formula; symmetry; method; remark; computed band gap [eV]; lab value
La7YSc8O24; Cm; HSE; -; 5.93; -
KLa2CuSe4; Cmcm; r2SCAN+rVV10; -; 1.19; -
Cu2S2Se2SnZn; Fmm2, no. 42; r²SCAN; -; 0.13; -
BeCu2SiTe4; I-42m, no. 121; HSE; -; 0.82; -
Ag2MgSnTe4; I-42m, no. 121; HSE; -; 0.84; -
Ba3F32La8Pd; P1, no. 1; PBE0; -; 4.69; -
AuPd2Te6; P-31m, no. 162; optB86b-vdW; -; 0.00; -
Cu3Ta; Pm-3m, no. 221; r²SCAN; -; 0.00; -
Ag3C6KMnN6; P312, no. 149; HSE; -; 3.24; -
ClORb3; Pnma, no. 62; HSE; -; 1.88; -
beta-magnesium orthosilicate; -; an optimally tuned hybrid; -; 8.48; Mg2SiO4 (forsterite, Pnma): band gap 8.8 eV
F6HfIn2; P-3m1, no. 164; HSE; -; 1.62; -
HgPrTl; P-62m, no. 189; r²SCAN; 4f levels left out; 0.00; -
BiCa2O6Sc; P21/c, no. 14; an optimally tuned hybrid with spin-orbit coupling; -; 4.53; -
β-tetraphosphorus pentasulfide; -; r2SCAN+rVV10; -; 2.48; -
Ge3TeSe2; P3m1; G0W0 with spin-orbit coupling; -; 0.59; -
AsIn3P2; Cc, no. 9; HSE; -; 1.00; -
Na3SiTe3; P21/c, no. 14; r2SCAN+rVV10; -; 2.32; -
CdO6Sr2Te; Fm-3m, no. 225; HSE; -; 3.37; CdO6Sr2Te (P21/c): band gap 3.8 eV (powder, diffuse reflectance)
LaCrO3 (lanthanum chromium oxide); Pnma, no. 62; HSE; -; 4.42; band gap 3.21 eV (powder)
ordered In0.25Ga1.75Si2O7; P1, no. 1; HSE; -; 5.53; -
Ge2SiSe6; I-42d; DD-r2SCANH with spin-orbit coupling; -; 2.75; -
AsS2; C2/m, no. 12; HSE; -; 1.65; -
Ag2Ba2Te3; R-3m, no. 166; G0W0 with spin-orbit coupling; -; 2.12; -
P7Pb; P21/c, no. 14; HSE; -; 1.34; -
ordered Cd0.25Zn0.75Te; P-43m, no. 215; evGW0; -; 2.40; -
La3O6Sc; Ia-3, no. 206; HSE; -; 3.93; -
O20Sn9Ti; C2/m, no. 12; HSE; -; 3.25; -
luzonite-type Ga0.75Al0.25As; -; DD-RSH-CAM with spin-orbit coupling; -; 1.69; Ga0.75Al0.25As (alloy, F-43m): band gap 1.81 eV (film, 300 K, direct, reflectivity)
Ga26VN27; Fm-3m; r2SCANh; -; 1.63; -
niobium trisulfide-I; P-1, no. 2; vdW-DF3-opt2; -; 0.14; band gap 1.0 eV (photoconduction edge)
ordered CaTe0.5S0.5; I-42d, no. 122; HSE; -; 3.22; -